Computed values

formula; symmetry; functional; volume per atom [Å³ per atom]; experiment
PbTeO4; P21/c, #14; r²SCAN; 14.5; -
CuHgInTe3; P21, #4; HSE; 32.1; -
SrNbO3; Pnma, #62; r²SCAN; 13.1; volume 13.07 Å³/atom (diffraction)
WOCl2; C2/m, #12; HSE06+D3; 18.4; -
ordered Hg0.5Cd0.5P2; C2221, #20; r2SCAN+rVV10; 22.0; -
Ga4Zr3O12; C2/m, #12; r²SCAN; 12.3; -
scheelite-type RbOsO4; -; r²SCAN; 18.9; -
Na2Ca2Bi3; I213, #199; r²SCAN; 32.1; -